DFT results

WC predicts that the trigonal Ga2AlAs3(11-20) surface in P3m1 (thickness t = 6.0 Å) has an ionization potential of 5.11 eV. LDA predicts that a nanosheet of rhombohedral Bi2Te2Se in R-3m (N = 3 layers) has an ionization potential of 5.25 eV. HSE06@PBE gives the tetragonal Na2CdSnTe4(100) surface in I-42m (thickness t = 8.2 Å) an ionization potential of 5.97 eV. HSE06 predicts that the tetragonal ScInN2(110) surface in P4/mmm (thickness t = 9.1 Å) has an ionization potential of 4.18 eV. PBE predicts that the (100) surface of HfTiO4 in P-421m (7.1 Å film) has an ionization potential of 7.62 eV. When WS2 (R3m) is measured, the ionisation energy is 5.74 eV (film, 1 layer). HSE06@PBE gives a nanosheet of tungstenite (WS2) in P63/mmc (thickness 1 layer) an ionization potential of 5.87 eV. PBE gives the (010) surface of Cd2SiO4 in Pbam (9.7 Å film) an ionization potential of 5.23 eV. PBEsol predicts that the (001) surface of SnZnSi2O6 in C2/c (5.1 Å film) has an ionization potential of 6.81 eV. r2SCAN gives the (010) surface of Mg2CdZnO4 in Cm (5.1 Å film) an ionization potential of 5.82 eV. LDA predicts that the cubic Ag2O(111) surface (thickness t = 5.6 Å) has an ionization potential of 5.90 eV. When AlN (P63mc) is measured, the ionisation energy is 9.5 eV (air-exposed epitaxial film, unchanged after sputter and anneal, synchrotron ARUPS). HSE06 gives the AlN(11-20) surface (thickness t = 7.8 Å) an ionization potential of 6.49 eV. When AgCl (Fm-3m) is measured, the ionisation energy is 7.55 eV (UPS). LDA gives the NaCl-type AgCl(001) surface (thickness t = 10.9 Å) an ionization potential of 5.70 eV. PW91 predicts that the rhombohedral Mg2AsI(11-20) surface in R3m (thickness t = 11.2 Å) has an ionization potential of 4.97 eV. PBEsol predicts that the neutral S_Se defect in a sheet of Ge2SSe (simulation box of 32 atoms) has an ionization potential of 4.78 eV. LDA predicts that the monoclinic Ge5STe4(010) surface in Cm (thickness t = 8.2 Å) has an ionization potential of 4.86 eV. r2SCAN predicts that the rhombohedral B2NP(11-20) surface in R3m (thickness t = 8.7 Å) has an ionization potential of 5.01 eV.